DFT results

Crystal & Symmetry & System & experiment & Method & Remark & Result \\
\hline
SrPbFeTaO6 & F-43m & - & - & SCAN & not the ground state & net spin moment 0.50 Bohr magnetons per atom \\
YbWO4 & Cmmm & - & - & r2SCAN & without LO-TO splitting & highest-frequency Γ mode without LO–TO splitting 791 cm^-1 \\
trigonal Ta$_{4}$Nb$_{2}$C$_{3}$ & P31m & - & - & r2SCAN & - & density of states N(E) averaged over approximately E$_{F}$ ± 0.2 eV 0.249 states/eV per atom \\
AlN & Fm-3m & -1% biaxial strain in the (110) plane & AlN (F-43m): smallest direct gap = 5.93 eV (film, spectroscopic ellipsometry) & r2SCAN & - & calculated E$_{g}$ (direct) 6.773 eV \\
zincblende boron phosphide & F$\bar{4}$3m & uniaxial strain ε = -3.6% along [001] & unstrained BP (F-43m): volume = 11.77 Å³/atom (diffraction) & GFN1-xTB (tight binding) & - & volume per atom 11.7 Å³/atom \\
tetragonal TiWIr$_{6}$ & P4/mmm & - & - & HSE06 & doubtful: it includes the strain energy of another functional's geometry & formation energy from the elements -0.69 eV per atom \\
Zr2N2O & I4/mmm & - & - & r2SCAN & - & optical birefringence (extraordinary minus ordinary) -0.378 \\
monoclinic ordered Pd$_{4}$Sn$_{0.5}$Ge$_{0.5}$ & C2/m & - & - & rev-vdW-DF2 & doubtful: it includes the strain energy of another functional's geometry & Pd$_{4}$Sn–Pd$_{4}$Ge mixing energy (Cmmm endmembers as reference) 29.61 meV/atom \\
trigonal In$_{2}$AlNAs$_{2}$ & P3m1 & at the lattice parameters of In$_{2}$AlNSb$_{2}$ & - & r2SCAN & - & average distance from each atom to its closest neighbor 2.374 Å; average nearest-neighbor distance at the 4-coordinate As site 2.678 Å \\
hexagonal SrPt$_{3}$Sn$_{2}$ & P6/mmm & - & - & HSEsol+SOC & - & calculated band-gap energy 0.00 eV \\
hexagonal SnCo$_{3}$Ge$_{2}$ & P6/mmm & - & - & PBEsol+SOC & - & density of states N(E) averaged over approximately E$_{F}$ ± 0.2 eV 0.400 states/eV per atom \\
W2Ti2Te5Se3 & Pm & - & - & rVV10 & - & mass density 7.222 g cm⁻³; average distance from each atom to its closest neighbor 2.662 Å; lattice constant a 6.226 Å; b-axis length 3.590 Å; unit-cell parameter c 13.86 Å; ∠(a, c) of the conventional cell 96.48 deg \\
double perovskite strontium aluminum tantalate & Fm$\bar{3}$m & biaxial ε$_{∥}$ = +1%, (110) plane & - & r2SCAN & without LO-TO splitting & highest-frequency Γ mode without LO–TO splitting 852 cm^-1 \\
FeB-type hafnium monosilicide & Pnma & - & - & PBEsol & - & softest optical mode frequency at q = 0 (negative if unstable) 111.3 cm^-1 \\
tetragonal barium indate & P4/mmm & - & - & r2SCAN & - & lattice constant a 4.212 Å; unit-cell parameter c 8.351 Å; mass density 6.550 g cm⁻³; average distance from each atom to its closest neighbor 2.271 Å \\
cubic ordered Sr$_{0.25}$Ca$_{0.75}$Cl$_{2}$ & Pm$\bar{3}$m & - & - & HSE06 & - & calculated band-gap energy 6.25 eV \\